With revTPSS, we obtain for SnGeSeTe in R3m, rhombohedral an atomic volume of 27.0 A^3/atom.
With PET-OMat-S (machine-learned potential), we obtain for Pb3Fe2Mn4Ge3 in Pmma, orthorhombic (2 + 2 superlattice) an atomic volume of 17.4 A^3/atom.
With PBEsol, we obtain for YMg2SiGe in Cmme, orthorhombic (2 + 2 superlattice) an atomic volume of 20.2 A^3/atom.
With HSE06, we obtain for MgPbSeTe in P63mc, hexagonal an atomic volume of 32.3 A^3/atom.
Calculations on PdPtTe2 in P-3m1 (3 + 3 superlattice) with SevenNet-l3i5 (machine-learned potential) yield an atomic volume of 22.5 A^3/atom.
Calculations on AlCd2Rh4Ti in P4/mmm, tetragonal with PBEsol yield an atomic volume of 14.8 A^3/atom.
With MACE-MPA-0 (machine-learned potential), we obtain for Fe2MnPt2Ni in P4mm (remark: not the ground state) an atomic volume of 13.6 A^3/atom.
With PBEsol, we obtain for AlWNb2 in P4/mmm, tetragonal an atomic volume of 16.6 A^3/atom.
With r2SCAN, we obtain for CsKCeI5Br in Cm (2 + 2 superlattice) an atomic volume of 46.0 A^3/atom.
With PET-OMat-S (machine-learned potential), we obtain for PtCoZr4 in I422, tetragonal an atomic volume of 19.5 A^3/atom.
With MS-PBEl, we obtain for W2Ta in Fd-3m, cubic an atomic volume of 17.1 A^3/atom.
With MACE-MPA-0 (machine-learned potential), we obtain for WNi4 in Immm an atomic volume of 11.9 A^3/atom. In the lab, WNi4 (I4/m) shows a volume of 11.67 Å³/atom (diffraction).
Calculations on MgAsP in C222, orthorhombic (2 + 2 superlattice) with r2SCAN yield an atomic volume of 22.8 A^3/atom.
With PBEsol, we obtain for Cu2AgIn in Pmmn an atomic volume of 15.0 A^3/atom.
With PET-OMat-S (machine-learned potential), we obtain for Ni3C in R-3c an atomic volume of 9.8 A^3/atom.
Calculations on ZrTiAl6 in I4mm (1 + 1 superlattice) with r2SCAN yield an atomic volume of 16.4 A^3/atom.